We ran harmonic transition-state theory on r2SCAN+rVV10//rev-vdW-DF2 on the surface reaction H2O* + Br* → HBr* + OH* on the Si-terminated (112) surface of tetragonal MoSi2 (remark: the same calculation in rev-vdW-DF2 missed its lab check on barriers) and found that its log10 k_b (s⁻¹ per site, unit coverages) at 300 °C is 12.5.

We ran LAK on Zr2NiP2 (space group P63/mmc, hexagonal) (r2SCAN structure) and found that its mean Fermi velocity v_F is 5.22 ×10⁵ m/s.

When an In atom (bonded to 5 O and 1 H; to 5 O without the defect; 2.11 Å from the defect) at an O vacancy holding two H (charge +2; as one H on metal and a hydroxyl; the missing O was bonded to 3 In and 1 Zn; nearest metals Zn at 1.9 Å, In at 2.1 Å, In at 2.2 Å, In at 2.4 Å and In at 3.6 Å) in amorphous indium gallium zinc oxide with an atomic ratio of In:Ga:Zn = 4:1:1 is calculated with HSE06 on r2SCAN geometries (remark: such values missed their lab check, which had only other elements; a learned potential made the glass), the ¹¹⁵In nuclear quadrupole coupling constant (C_Q) is 228 MHz.

When a Cl(Si) center in HfSi2 (space group Cmcm, orthorhombic) (the 4c Si site whose nearest neighbor is Si at 2.39 Å) is calculated with r2SCAN meta-GGA (remark: not checked against measurements), the defect formation energy relative to the lowest-energy Cl site at the Hf-rich limit where a native defect becomes spontaneous is 0.02 eV, the defect formation energy relative to the lowest-energy Cl site at the Si-rich limit where a native defect becomes spontaneous is 0.02 eV and the formation energy above that of the most favorable Cl site, for chemical potentials at the middle of their allowed range is 0.02 eV.

When Al(CH3CH(CH2)CH3)Cl2* decomposition to Al(CH3CH(CH2)CH3)Cl* + Cl* over the Al/Sc-terminated (111) surface of Al3Sc is calculated with harmonic transition-state theory on optB88-vdW//rev-vdW-DF2 (remark: the same calculation in rev-vdW-DF2 missed its lab check on barriers), the 200 °C forward rate constant, log10(k/s⁻¹) is 12.0, the 300 °C forward rate constant, log10(k/s⁻¹) is 12.1, the 400 °C forward rate constant, log10(k/s⁻¹) is 12.1, the log10 k_b (s⁻¹ per site, unit coverages) at 300 °C is 10.4 and the log10 of the reactive sticking probability at 300 °C is 0.0.

When a surface Cu atom (bonded to 9 Cu, and to Br of the adsorbate; level with the adsorbate-free surface's top heavy atom; one of 4 alike) beside intact adsorbed HfBr4 on clean (111) surface of copper (coverage 1.14 per nm²) is calculated with r2SCAN on r2SCAN+rVV10 geometries, the initial-state Bader charge of Cu (no core hole) is 0.05 e and the q_Bader(Cu) with the core hole (hole charge included) is 0.55 e.

We ran r2SCAN+rVV10 on the reaction O-H* + Ru(C6H6)(chd) → O-Ru(C6H6)(chd·H)* (Ru(C6H6)(chd) = (benzene)(1,3-cyclohexadiene)ruthenium) on amorphous HfO2 with 6.7×10¹⁴ OH/cm² (1.19 nm² cell) (remark: this method missed its lab check on barriers; a lower path may exist; one patch of a glass that a learned potential made) and found that its E_a from the adsorbed state is 1.14 eV and its TS energy relative to separated reactants is -0.10 eV.

When the gas-phase EI fragmentation IrOBr2 + e⁻ → [IrOBr]⁺ + Br + 2e⁻ is calculated with B2GP-PLYP-D3(BJ)//ωB97X-D3(BJ) (remark: not checked against measurements; spin-contaminated), the thermodynamic threshold energy at 0 K is 12.51 eV.

We ran HSE06 on r2SCAN geometries on an O atom (bonded to 2 In, 1 Ga and 1 Zn; 2.47 Å from the defect) at interstitial H (charge -1; as a hydroxyl; nearest metals Ga at 2.4 Å, In at 2.5 Å, In at 2.6 Å, Zn at 2.7 Å and In at 3.0 Å) in amorphous indium gallium zinc oxide with an atomic ratio of In:Ga:Zn = 2:1:1 (remark: such values missed their lab check; a learned potential made the glass; it may ionize in a larger cell; metals trap two of the electrons, and in HSE06 such forms are almost never as stable as charge +1) and found that its ¹⁷O quadrupole coupling constant (C_Q) is 2.17 MHz.

We ran DFT (PBEsol) on a 5-atom Co cluster on Rh(111) (unreacted with the surface) (remark: the same calculation in r2SCAN+rVV10 missed its lab check) and found that its energy of the heaped or upright form less the flat-lying form is 0.85 eV.

We ran PBEsol on r2SCAN geometries on interstitially incorporated Ru in amorphous Zn2SiO4 (mean over cells' lowest sites) (remark: not checked against measurements; a learned potential made the glass; charge or spin leaves the guest in some cells; inside a band) and found that its acceptor ionization energy (0/−) is 2.72 eV.

We ran r2SCAN+rVV10 on the ligand transfer O* + SF4 → O-SF3* + F*, which hands F to a top Cu atom (originally bonded to 1 O) on bare Cu2O(111) (1.24 nm² cell) and found that its QTAIM charge of the reacting Cu atom in the transition state is 0.62 e, its QTAIM charge of the reacting O atom in the transition state is -1.03 e, its QTAIM charge of the reacting S atom in the transition state is 2.21 e and its QTAIM charge of the reacting F atom in the transition state is -0.62 e.

We ran PBEsol ΔSCF on r2SCAN+rVV10 geometries on a Si atom (in C4H12NSi; bonded to 2 H and N, and to O of the surface) of reacted SiH2(NEt2)2 (split into C4H12NSi (on O) and C4H10N (on Si)) on dried a-SiO2 with strained, exposed Si atoms and 1.4 free OH groups per nm² (coverage 0.69 per nm²) (remark: not checked against measurements; one small patch, and a learned potential made the glass; the surface is metastable, as it has a lower form; other products may be lower) and found that its core-level Si 2p3/2 binding-energy shift (relative to Si bonded to 2 H and 2 N in gaseous SiH2(NEt2)2) is 1.05 eV.

When atomic Cl adsorbed on Si-terminated C49-TiSi2(021) (axes a < c < b) is calculated with r2SCAN+rVV10//rev-vdW-DF2 (remark: the same calculation in rev-vdW-DF2 missed its lab check), the binding energy to the surface (negative if bound) is -3.86 eV and the formation energy (reference species: HCl(g), H2(g)) is -1.59 eV.

When a Zn atom (neighbours O at 1.91, 1.96, 2.06 and 2.07 Å; nearest metal Zn at 2.64 Å; 4.39 Å from the defect) at an O vacancy holding one H (charge 0; as H on metal; the missing O was bonded to 2 Ga and 2 Zn; nearest metals Ga at 1.6 Å, Ga at 1.7 Å, Zn at 2.1 Å, Zn at 2.4 Å and Zn at 2.9 Å) in amorphous Ga-Zn oxide (Ga:Zn = 1:1) is calculated with HSE06 on r2SCAN geometries (remark: not checked against measurements; a learned potential made the glass; the isotropic part lacks core polarization; this form is never the stable one in HSE06), the ⁶⁷Zn isotropic hyperfine parameter A_iso is 26.6 MHz, the smallest-magnitude principal value of the ⁶⁷Zn hyperfine tensor is 25.7 MHz, the principal value of A(⁶⁷Zn) with the second-largest magnitude is 25.8 MHz and the principal ⁶⁷Zn HFCC (largest in magnitude) is 28.2 MHz.

We ran transition-state theory on r2SCAN+rVV10 on the reaction Si-O + HF → Si-F + H-O of one molecule with one Si-O bond in amorphous SiO_x (x = 1.75) in a supercell of composition Si40O70 (at one 1.65 Å bond picked for a low transition state, with the attacked Si bonded to 3 O and 1 Si, and the leaving O to 2 Si at an angle of 135° to the bond) (remark: not checked against measurements; the glass is a bond-switching model; no tunnelling or back reaction) and found that its pre-exponential factor including the ZPE term at 900 °C (log10 of the value in s⁻¹) is 12.7.

When an O atom (bonded to 2 Si at 1.65 to 1.66 Å with an angle of 121°; 2.8 Å from the defect's centre; 1.0 Å into the amorphous SiO2 from the interface at the Si face (0001) of 4H-SiC) at an O dangling bond (backed by one Si) with F in place of the O (charge 0; 3.3 Å into the amorphous SiO2 from the interface at the Si face (0001) of 4H-SiC) in a stack of SiO2 on the {0001} faces of 4H-SiC is calculated with r2SCAN ΔSCF on HSE06 geometries (remark: atoms' shifts narrowly missed their lab check; one small model of the interface), the defect-induced shift in the O 1s binding energy of the same atom is -0.37 eV.

We ran DFT (PBEsol) on Hf2PbC (space group P63/mmc) and found that its lattice parameter along the a axis is 3.3389 Å and its c-axis lattice parameter is 14.5515 Å. Experiment gives it a = 3.358 Å (powder).

When the first transition state in the aqueous cleavage of the Si-Si bond of Si(OH)-Si at a corner of a ten-atom cage cut from silicon and capped with H, as on a (111) face (a cluster model of silicon) by F⁻ (3 further explicit waters, etchant at 1 mol/L, associative path; at this point: Si-F forms) is calculated with ωB97M-V/SMD//B3LYP-D4, the Si(central)–Si(leaving) Wiberg index is 0.93, the IAO atomic charge at the Si centre is 0.70 e, the leaving-silicon IAO charge is 0.18 e and the WBI of the forming Si–F bond is 0.19.

When the reaction Ir(acac)* + O* → Ir(CH3C(O)CC(CH3)O)* + OH* on Ir(211) (acac: acetylacetonate) is calculated with rev-vdW-DF2, the d_TS(C-H), breaking bond is 1.55 Å, the transition-state H–O distance for the bond being formed is 1.12 Å, the absolute value of the transition-state imaginary frequency, frozen slab is 710 cm⁻¹, the net adsorbate charge at the transition state from Bader analysis is -0.93 e and the ΔZPE‡ (forward) is -0.18 eV.

When the gas-phase reaction CoBr → Co + Br is calculated with CCSD(T)//PBE0-D3(BJ) (remark: a large T1 diagnostic), the bond dissociation enthalpy, ΔH_298 is 270.0 kJ/mol.

When the ScCl + O channel of gas-phase ScOCl dissociation is calculated with B2GP-PLYP-D3(BJ)//ωB97X-D3(BJ) (remark: not checked against measurements; a ground state's spin is unsure), the bond dissociation energy at 0 K is 7.17 eV.

We ran binary-encounter-Bethe (BEB) theory on Hartree-Fock orbitals with an ωB97M-V threshold on gaseous CFI2 (name: fluorodiiodomethyl radical) (remark: not checked against measurements) and found that its maximum total ionisation cross section by electron impact is 12.3 Å² and its electron energy at the ionization cross section maximum is 63 eV.

When a polar tetragonal (P4mm) BaTiO3(001) slab between the (001) faces of two short-circuited gold electrodes (16 cation planes thick, ending in TiO2 below and BaO above, fcc Au strained to fit the film, abrupt single-domain model, polarized toward the top interface) is calculated with HSE06 band edges on the r2SCAN+rVV10 line-up (remark: this method missed its lab check; sensitive to the k-mesh; a band edge is near the Fermi level in r2SCAN+rVV10, so carriers may spill into the film), the conduction-band offset from the electrode Fermi level (P away from the interface) is 0.60 eV, the Φ_n (P pointing toward the interface) is 0.76 eV, the Schottky barrier for holes Φ_Bp (P away from the contact) is 2.74 eV and the E_F − E_V at the interface that the polarisation points towards is 2.58 eV.